Computed values

[r²SCAN] Fe3Al2Si4 (Cmcm, No. 63): length of lattice vector a = 3.622 angstrom, lattice constant b = 12.118 angstrom, lattice parameter c = 9.974 angstrom [observed: a = 3.669, b = 12.385, c = 10.147 Å (293 K, diffraction, on the paper's own axes)]
[BEEF-vdW] α-molybdenum disilicide: length of lattice vector a = 3.211 angstrom, lattice parameter c = 7.868 angstrom [observed: a = 3.203, c = 7.887 Å (MoSi2 type)]
[AM05] TlGaTe2 (I4/mcm): length of lattice vector a = 8.438 angstrom, lattice parameter c = 6.804 angstrom [observed: a = 8.43, c = 6.858 Å (TlSe type, 298 K, X-ray powder diffraction)]
[r2SCAN+D4] rock-salt silver bromide: length of lattice vector a = 5.753 angstrom [observed: a = 5.77 Å (fcc)]